First-principles data

## NiSi2Ti (space group Pmn2_1, No. 31)
optB86b-vdW results
remark: doubtful: it includes the strain energy of another functional's geometry
energy of formation: -0.5 eV per atom

## MoS3 (space group Imma, No. 74)
PBEsol+DMFT results
largest lasting moment of a d shell in the paramagnet: 0.350 μB
largest instantaneous moment of a d shell: 1.807 μB
mass enhancement of the quasiparticles: 1.249

## C2K2Pd (space group P-3m1, No. 164)
GW (G0W0 from HSE06) results
computed smallest direct gap: 2.718 eV
lab value: smallest direct gap = 2.55 eV (powder, diffuse reflectance)

## Li2Rb2SeTe (space group P4mm, No. 99)
HSE06 results
mean electron mass: 0.27 electron masses

## Sc2PO (space group R-3m)
N12 results
density of states within about 0.2 eV of the Fermi level: 0.346 states/eV per atom
mean Fermi velocity: 5.576 10⁵ m/s
Drude plasma energy (mean over directions): 4.880 eV
Drude plasma energy (in the basal plane): 4.619 eV
Drude plasma energy (along c): 5.364 eV
resistivity times mean free path, ρλ (mean over directions): 12.77 10⁻¹⁶ Ω m²

## Ag2CdS2Se2Si (space group Fmm2, No. 42)
PET-OMat-S (machine-learned potential) results
volume: 25 Å³ per atom

## BaGaSnZn2 (space group I4mm, No. 107)
vdW-DF-cx results
energy of formation: -0.4 eV per atom

## Hg8S6SeTe (space group Pm, No. 6)
GGA-PBEsol results
lowest optical phonon at the zone centre (negative if imaginary): 19.65 cm⁻¹

## BiPTl2 (space group I-42d, No. 122)
MACE-MPA-0 (machine-learned potential) results
energy of formation: 0.2 eV per atom

## FrCsPb2F6 (space group Fm-3m)
DSH results
computed band gap: 5.5 eV

## CeSnO4 (space group P4/mmm), -4.5% biaxial strain in the (001) plane, other dimensions held
HISS results
computed band gap: 3.2 eV

## BaBrI (space group Pnma, No. 62)
r2SCANh results
computed band gap: 4.6 eV
lab value: optical gap = 5.3 eV (78 K)